First-principles data

As measured, Y (P63/mmc) has a C33 of 76.9 GPa (295 K, measured values compiled by Hearmon), a C44 of 24.3 GPa (295 K, measured values compiled by Hearmon) and a C66 of 24.7 GPa (hcp, 300 K). revPBE+D3 predicts that hcp Y has an elastic constant C33 of 85.5 GPa, an elastic constant C44 of 26.6 GPa and an elastic constant C66 of 27.0 GPa.

In experiments on Tl3PS4 (Pnma), a = 8.733, b = 10.849, c = 8.959 Å (diffraction, on the paper's own axes). LAK gives Tl3PS4 (Pnma) a lattice parameter a of 9.052 Å, a unit-cell parameter b of 11.290 Å and a lattice parameter c of 9.294 Å.

Experimentally, InI (Cmcm) has a formation enthalpy of -27.8 kcal/mol, or -0.603 eV/atom (298 K). DFT-HSE06 gives InI (Cmcm) a ΔH_f of -0.53 eV/atom.

HSEsol predicts that Fe4O5 (Cmcm) has a calculated electronic band gap of 0.00 eV.

BLYP predicts that LuAg2 intermetallic (I4/mmm, tetragonal) has a cell volume per atom of 21.9 Å³/atom.

When ZnS (sphalerite, F-43m) is measured, the formation enthalpy is -205.98 kJ/mol (298.15 K). DFT-PBEsol predicts that wurtzite ZnS has a ΔH_f of -0.82 eV/atom.

As measured, GaN (F-43m) has a zone-centre TO phonon of 554 cm⁻¹ (zincblende, Raman). HSE06+D3 predicts that zinc-blende GaN has an ω_TO(Γ) of 568 cm^-1.

As measured, UAl3 (Pm-3m) has a = 4.265 Å (AuCu3 type, 298 K, vapor-phase reaction product). r2SCAN+D3 gives UAl3 (Pm-3m) a lattice parameter a of 4.262 Å.

r2SCAN+rVV10 predicts that Mg10Si3O14(OH)4 (Pnn2, orthorhombic) has an elastic constant C33 of 297 GPa, an elastic constant C44 of 95.1 GPa and an elastic constant C66 of 95.2 GPa.

In experiments on TiB (Pnma), a = 6.12, b = 3.06, c = 4.56 Å (diffraction, on the paper's own axes). DFT-r2SCAN gives FeB-type TiB a unit-cell parameter b of 3.049 Å and a lattice parameter c of 4.556 Å.

In experiments on TmCd (Pm-3m), a = 3.663 Å (CsCl type, 298 K). SCAN gives CsCl-type TmCd (Pm-3m, cubic) a lattice parameter a of 3.643 Å.

evGW0 predicts that marcasite-type OsSb2 (on the r2SCAN structure) has a calculated direct band gap of 1.12 eV.

In the lab, BeAl2O4 (Pnma) shows a shear modulus of 158.58 GPa (olivine, 298 K, Hill average from single-crystal constants, ultrasonic pulse), a Young's modulus of 446 GPa and a Poisson's ratio of 0.3. r2SCAN+D4 predicts that chrysoberyl (BeAl2O4) has a rigidity modulus μ of the isotropic aggregate of 166 GPa, an isotropic Young's modulus of 405 GPa, an orientation-averaged Poisson's ratio of 0.218, an elastic constant C11 of 452 GPa, an elastic constant C12 of 127 GPa and an elastic constant C13 of 111 GPa.

PBE0 gives TiOCl (Pmmn, orthorhombic) a spin magnetic moment μ_S on the titanium atom of 0.68 μB.

As measured, BaGe2 (I41/amd) has a volume of 27.93 Å³/atom (diffraction). DFT-r2SCAN gives ThSi2-type BaGe2 a cell volume per atom of 28.2 Å³/atom.

PBE0 gives Nb2CAs MAX phase a cell volume per atom of 14.1 Å³/atom.

DFT-HSE06 gives CsSbSe2 (P21/c, monoclinic) a ΔH_f of -0.78 eV/atom.

AM05 predicts that KV2O4(IO3)3 (Ima2, orthorhombic) has a calculated direct band gap of 1.52 eV.

Measurements on CaFeSi2O6 (C2/c) find a shear modulus of 61.8 GPa (Brillouin scattering). revPBE gives CaFeSi2O6 (C2/c) a rigidity modulus μ of the isotropic aggregate of 48.2 GPa, an isotropic Young's modulus of 123 GPa, an orientation-averaged Poisson's ratio of 0.273, an elastic constant C11 of 181 GPa, an elastic constant C12 of 53.2 GPa and an elastic constant C13 of 54.0 GPa.

Experimentally, Cu2MgSiS4 (Pmn21) has a band gap of 3.2 eV (powder, UV/Vis/NIR diffuse reflectance). LC-ωPBE gives wurtz-stannite Cu2MgSiS4 (on the r2SCAN structure) a calculated direct band gap of 8.06 eV.

As measured, ZnWO4 (P2/c) has a highest zone-centre phonon of 906 cm⁻¹ (Raman spectroscopy). r2SCAN+rVV10 gives wolframite-type ZnWO4 (remark: without LO-TO splitting) a highest-frequency Γ mode without LO–TO splitting of 906 cm^-1.

DD-r2SCANH with spin-orbit coupling gives Sn2Ta2O7 (tin tantalum oxide) (Fd-3m, cubic) (on the r2SCAN structure) a calculated electronic band gap of 2.42 eV.

As measured, YAlO3 (Pnma) has a bulk modulus of 192 GPa (isothermal equation of state from diffraction to 8.8 GPa). r2SCAN+D4 predicts that YAlO3 (Pnma) has a bulk elastic modulus of 213 GPa.

Measurements on Ag6Mo10O33 (P-1) find a volume of 13.71 Å³/atom (diffraction). BLYP gives Ag6Mo10O33 (silver molybdenum oxide) (P-1, triclinic) (remark: it relaxed far from the starting structure) a cell volume per atom of 16.3 Å³/atom.

BLYP gives rutile MgF2 (P42/mnm, tetragonal) (remark: the highest of several in any direction) a zone-centre longitudinal optic mode frequency of 584 cm^-1.

PBE0 predicts that cubic KNbO3 has a calculated direct band gap of 4.28 eV.

HSE06+D3 predicts that LaAl intermetallic (Cmcm, orthorhombic) has a ΔH_f of -0.51 eV/atom.

In the lab, VIr (Cmmm) shows a volume of 13.67 Å³/atom (diffraction). HSE06+D3 gives alpha-VIr (Cmmm) a cell volume per atom of 12.9 Å³/atom.

Measurements on I (Cmce) find a refractive index of 3.34 (at 1800 nm). DFT (LDA) predicts that orthorhombic I (remark: of the electrons alone, at long wavelengths) has an optical index n of 4.49 and a birefringence of 4.23.

Experiment gives ThS2 (Pnma) a formation enthalpy of -626.3 kJ/mol (298 K). B3LYP gives PbCl2-type ThS2 a ΔH_f of -2.28 eV/atom.

PBE0 predicts that Pd(IO3)2 (Pbca, orthorhombic) has a ΔH_f of -0.22 eV/atom.

When Os (P63/mmc) is measured, the volume is 13.98 Å³/atom (diffraction). AM05 gives Os (P63/mmc, hexagonal) a cell volume per atom of 13.8 Å³/atom.